Q: What does PBE give for orthorhombic TiSiO₄ (space group Cmmm) (ε_biax = +1.6% in the (010) plane)?
A: The lattice constant a is 6.396 Å, the lattice constant b is 6.343 Å, the lattice constant c is 2.850 Å, the density is 4.019 g/cm³, the mean distance to the nearest neighbour is 1.864 Å and the shortest distance from O to its first shell of neighbours is 1.834 Å.

Q: What does PBE give for zinc-blende HgTe?
A: The lattice constant a is 6.644 Å, the density is 7.432 g/cm³, the mean distance to the nearest neighbour is 2.877 Å, the shortest distance from Hg to its first shell of neighbours is 2.877 Å and the longest distance from Hg to its first shell of neighbours is 2.877 Å.
In experiments on it, a = 6.46 Å and the density is 8.079 g/cm³ (single crystal, 290 K).

Q: What does r2SCAN give for a two-dimensional crystal of ordered Hf₀.₅Zr₀.₅S₂?
A: The lattice constant a is 3.664 Å, the lattice constant b is 6.349 Å, the mean distance to the nearest neighbour is 2.546 Å and the height between the outermost atoms is 2.872 Å.

Q: What does PBE give for hexagonal iron platinum antimonide (FePtSb) (space group P6̄2m) (at p = 4 GPa)?
A: The lattice constant a is 7.580 Å, the lattice constant c is 2.988 Å, the density is 12.49 g/cm³, the mean distance to the nearest neighbour is 2.675 Å, the shortest distance from Sb to its first shell of neighbours is 2.631 Å and the longest distance from Sb to its first shell of neighbours is 2.988 Å.

Task: estimate the r2SCAN result for orthorhombic ordered Sn₀.₁₂₅Si₀.₈₇₅ (space group Amm2) (ε_biax = +1% in the (001) plane).
Answer: lattice constant a 3.983 Å, lattice constant b 7.976 Å, lattice constant c 11.09 Å, density 2.974 g/cm³, mean distance to the nearest neighbour 2.390 Å and shortest distance from Sn to its first shell of neighbours 2.515 Å

Q: What does PBEsol give for orthorhombic Cd₃Zn₃S₅Se (space group Pmm2) (at p = 8 GPa)?
A: The lattice constant a is 3.590 Å, the lattice constant b is 5.167 Å, the lattice constant c is 10.91 Å, the density is 6.338 g/cm³, the mean distance to the nearest neighbour is 2.493 Å and the shortest distance from Se to its first shell of neighbours is 2.583 Å.

Q: What does LDA give for rhombohedral zirconium niobium nitride (Zr₃Nb₂N₅) (space group R3̄m) (at p = 3 GPa)?
A: The lattice constant a is 3.143 Å, the lattice constant c is 38.46 Å, the density is 8.019 g/cm³, the mean distance to the nearest neighbour is 2.212 Å and the mean distance from the Zr site to its 6 nearest neighbours is 2.239 Å.

Task: estimate the PBE result for cubic hafnium tantalum carbide (HfTa₃C₄) (space group Pm3̄m).
Answer: lattice constant a 4.516 Å, density 13.87 g/cm³, mean distance to the nearest neighbour 2.258 Å, shortest distance from C to its first shell of neighbours 2.258 Å and longest distance from C to its first shell of neighbours 2.258 Å

Task: estimate the PBE result for paraelectric LiNbO₃ (space group R3̄c).
Answer: lattice constant a 5.222 Å, lattice constant c 13.78 Å, density 4.525 g/cm³, mean distance to the nearest neighbour 1.989 Å and shortest distance from Nb to another atom 1.995 Å
In experiments on it, a = 5.138, c = 13.499 Å (diffraction). In experiments on LiNbO3 (trigonal, R3c), the density is 4655 kg/m³, or 4.655 g/cm³ (298 K).

Task: estimate the PBEsol result for monoclinic Li₄MgZnSiGeO₈ (space group Pm) (at p = 1.5 GPa).
Answer: lattice constant a 4.937 Å, lattice constant b 6.163 Å, lattice constant c 5.404 Å, density 3.495 g/cm³, mean distance to the nearest neighbour 1.790 Å and shortest distance from Ge to its first shell of neighbours 1.758 Å

Task: estimate the PBEsol result for rhombohedral GaAl₃P₃As (space group R3m) (uniaxial strain ε = +1% along [0001]).
Answer: lattice constant a 3.891 Å, lattice constant c 38.61 Å, density 3.135 g/cm³, mean distance to the nearest neighbour 2.384 Å, shortest distance from P to its first shell of neighbours 2.374 Å and longest distance from P to its first shell of neighbours 2.381 Å

Task: estimate the PBE+U result for trigonal silver cobalt gallium fluoride (AgCoGaF₆) (space group P321).
Answer: lattice constant a 9.197 Å and lattice constant c 4.927 Å

Q: What does PBEsol give for V3Mn3Sn2 (space group Amm2) (+0.8% biaxial strain in the (001) plane)?
A: The lattice constant a is 4.389 Å, the lattice constant b is 5.573 Å, the lattice constant c is 9.340 Å, the density is 8.069 g/cm³, the mean distance to the nearest neighbour is 2.415 Å and the shortest distance from Mn to its first shell of neighbours is 2.302 Å.

Task: estimate the PBEsol result for hexagonal Ti₂NBr (space group P6̄m2) (ε_biax = -2% in the (0001) plane).
Answer: lattice constant a 3.004 Å, lattice constant c 6.518 Å, density 6.181 g/cm³, mean distance to the nearest neighbour 2.274 Å, shortest distance from Br to its first shell of neighbours 2.632 Å and longest distance from Br to its first shell of neighbours 2.632 Å

Task: estimate the LDA result for cubic lanthanum ruthenium titanium oxide (La₂RuTiO₆) (space group Fm3̄m).
Answer: lattice constant a 7.757 Å, density 7.439 g/cm³ and mean distance to the nearest neighbour 2.079 Å

Q: What does PBEsol give for cubic double perovskite Ba₂CaMoO₆ (at p = 3 GPa)?
A: The lattice constant a is 8.272 Å, the density is 5.946 g/cm³, the mean distance to the nearest neighbour is 2.144 Å and the mean distance from the Mo site to its 6 nearest neighbours is 1.908 Å.
As measured, Ba2CaMoO6 (Fm-3m) at ambient pressure has a = 8.38 Å (diffraction).

Q: What does PBE give for rhombohedral SbNi₂AlO₆ (space group R3) (ε_biax = +2% in the (0001) plane)?
A: The lattice constant a is 5.198 Å, the lattice constant c is 13.43 Å, the density is 5.738 g/cm³, the mean distance to the nearest neighbour is 1.988 Å, the shortest distance from O to its first shell of neighbours is 1.918 Å and the longest distance from O to its first shell of neighbours is 2.128 Å.

Q: What does r2SCAN give for monoclinic WSiC₂ (space group Cm) (ε_biax = -2.4% in the (001) plane)?
A: The lattice constant a is 14.00 Å, the lattice constant b is 3.036 Å, the lattice constant c is 6.485 Å, the density is 8.721 g/cm³, the mean distance to the nearest neighbour is 1.887 Å and the shortest distance from Si to its first shell of neighbours is 1.824 Å.

Task: estimate the r2SCAN result for CaZn2 (space group P6/mmm) (+2% biaxial strain in the (0001) plane).
Answer: lattice constant a 4.527 Å, lattice constant c 3.655 Å, density 4.374 g/cm³, mean distance to the nearest neighbour 2.805 Å, shortest distance from Zn to its first shell of neighbours 2.613 Å and longest distance from Zn to its first shell of neighbours 2.613 Å

Q: What does LDA give for hexagonal tantalum silicide (TaSi) (space group P6₃/mmc) (at p = 3 GPa)?
A: The lattice constant a is 4.303 Å, the lattice constant c is 4.898 Å, the density is 8.838 g/cm³, the mean distance to the nearest neighbour is 2.449 Å, the shortest distance from Si to its first shell of neighbours is 2.449 Å and the longest distance from Si to its first shell of neighbours is 2.484 Å.

Task: estimate the PBE+D3(BJ) result for monoclinic CdGeI₄ (space group Pm).
Answer: lattice constant a 7.296 Å, lattice constant b 4.235 Å, lattice constant c 20.59 Å, density 5.422 g/cm³, mean distance to the nearest neighbour 3.001 Å and β of the conventional cell 90.08 °

Task: estimate the PBE+D3(BJ) result for WMo3Se8 (space group P-6m2).
Answer: lattice constant a 3.278 Å, lattice constant c 25.49 Å, density 7.726 g/cm³, mean distance to the nearest neighbour 2.528 Å, shortest distance from W to its first shell of neighbours 2.534 Å and longest distance from W to its first shell of neighbours 2.534 Å

Q: What does PBEsol give for tetragonal MoGeSi (space group I4mm) (uniaxial strain ε = +0.75% along [001])?
A: The lattice constant a is 3.241 Å, the lattice constant c is 8.073 Å, the density is 7.702 g/cm³, the mean distance to the nearest neighbour is 2.625 Å, the shortest distance from Mo to its first shell of neighbours is 2.622 Å and the longest distance from Mo to its first shell of neighbours is 2.763 Å.

Q: What does PBEsol give for tetragonal TiTaRu₂ intermetallic (space group P4/mmm) (ε_biax = +2% in the (110) plane)?
A: The lattice constant a is 3.064 Å, the lattice constant c is 6.426 Å, the density is 11.87 g/cm³, the mean distance to the nearest neighbour is 2.642 Å, the shortest distance from Ti to its first shell of neighbours is 2.621 Å and the longest distance from Ti to its first shell of neighbours is 2.693 Å.